DFT results

* Rb2Ta4O11 in R-3c: r2SCANh computed min. direct gap 4.76 eV, computed band gap with SOC 4.46 eV, volumetric mass density 8.32 g/cm³, decomposition energy (negative if stable) -9 meV per atom
* PrNi in Cmcm, orthorhombic: a learned potential, at 300 K with vibrations, on a structure that the potential relaxed and DFT didn't finite-temperature volume V at 300 K (MLIP, vibrations included) 21.56 Å³ per atom [experimental value: volume 22.06 Å³/atom (diffraction)]
* HfSnO4 in Cmmm, orthorhombic: r²SCAN κ_lat along the a axis at 300 K from the phonon Boltzmann equation in r2SCAN 25.27 W/(m K), b-axis lattice thermal conductivity at 300 K from the Boltzmann transport equation with r2SCAN 26.92 W/(m K), lattice thermal conductivity along the c axis at 300 K (BTE, r2SCAN) 46.49 W/(m K), phonon mean free path at 50% cumulative lattice thermal conductivity at 300 K (BTE, r2SCAN) 75.0 nm, isotopically pure average lattice thermal conductivity at 300 K (r2SCAN, BTE) 33.52 W/(m K), four-phonon scattering rate of heat-carrying phonons normalized to their total rate at 300 K (Boltzmann equation, r2SCAN functional) 3.7 %
* (010) Hf2Se3 surface in Cc, monoclinic: r²SCAN specific surface energy 0.66 J m-2
* RbLi2BO3 in Pnma, (210) surface: r2SCAN+rVV10 specific surface energy 0.64 J m-2
* LaZnPO in P4/nmm, tetragonal: PBEsol, with HSE06's band energies product of the electron mobility and the 3/2 power of the relative DOS effective mass 32 cm²/(V s), μe ∥ c in a uniaxial crystal 65 cm²/(V s)
* BaGd2NiO5 in Immm: r2SCAN+U, at 300 K with vibrations finite-temperature volume V at 300 K (r²SCAN+U, vibrations included) 14.30 Å³ per atom [experimental value: volume 14.07 Å³/atom (diffraction)]
* Y5AuTe4 in I4/m: HSE computed band gap 0.00 eV
* Ho2CCl2 in R-3m, rhombohedral: rev-vdW-DF2 average volume per atom 21.2 Å³ per atom
* CuAlTe2 in I-42d, (110) surface: r²SCAN ionization energy 5.16 eV
* (310) Ag2ZnIn2S5 surface in C222_1, orthorhombic: r²SCAN specific surface energy 0.46 J m-2
* Be2Si2AsP3 in C2, monoclinic: the Bethe-Salpeter equation for an X-ray absorption spectrum (on r2SCAN's bands) Bethe–Salpeter Be 1s photoabsorption cross section at the lowest-energy peak 4.70 Mb
* MgZn2Te3 in Imm2, temperature: 300: r²SCAN lattice thermal conductivity along the most conductive direction at 300 K (r2SCAN) 14.38 W/(m K), isotopically pure average lattice thermal conductivity at 300 K (r2SCAN, BTE) 13.98 W/(m K), four-phonon scattering rate of heat-carrying phonons normalized to their total rate at 300 K (Boltzmann equation, r2SCAN functional) 19.4 %, phonon mean free path at 50% cumulative lattice thermal conductivity at 300 K (BTE, r2SCAN) 409.9 nm, κ_lat along the a axis at 300 K from the phonon Boltzmann equation in r2SCAN 14.38 W/(m K), b-axis lattice thermal conductivity at 300 K from the Boltzmann transport equation with r2SCAN 13.15 W/(m K)
* AgMgInS3 in Cm: r2SCAN+rVV10 volumetric mass density 4.02 g/cm³, decomposition energy (negative if stable) 34 meV per atom, cohesive energy Ec 3.71 eV per atom
* CaIrSn in P4/nmm, tetragonal: r2SCAN+rVV10 E_form -0.61 eV per atom
* NaBiO2 in C2/c, monoclinic: r2SCAN+rVV10 average volume per atom 15.1 Å³ per atom [experimental value: volume 15.60 Å³/atom (diffraction)]
* Hf3As2 in Pnma, orthorhombic: r²SCAN magnetization M 0.00 μB/atom
* CuPS in Pnma, orthorhombic: PBEsol with ACBN0's U's computed electronic band gap from the ACBN0 pseudohybrid functional 0.00 eV
* TbAl2Si2 in P-3m1, (10-12) surface: r2SCAN+rVV10 specific surface energy 1.05 J m-2
* Na4SnO4 in P-1, triclinic: r²SCAN magnetization M 0.00 μB/atom
* Sc5GeTe4 in I4/m, tetragonal: Eliashberg theory (on r2SCAN's linear response, with PBEsol's spin-orbit correction) linear specific heat coefficient γel (r2SCAN, incl. any SOC correction) 21.53 mJ/(mol K²), superconducting transition temperature from anisotropic Eliashberg theory in r2SCAN, including any correction for spin-orbit coupling 0.1 K, EPC constant λ (r2SCAN, SOC-corrected where applicable) 0.34, Tc from the isotropic Eliashberg equations using r2SCAN with any SOC correction applied 0.0 K, product λ⟨ω²⟩ of EPC constant and mean square phonon frequency 115 meV², ω_log (r2SCAN, with any SOC correction) 15.1 meV
* InCr3Re2Se8 in R-3m, rhombohedral: r²SCAN incompressibility 76 GPa
* (310) Y5HgTe4 surface in I4/m, tetragonal: r2SCAN+rVV10 workfunction 3.28 eV
* Sc2TeS2 in P-3m1, trigonal: HSE06+D3 average volume per atom 23.1 Å³ per atom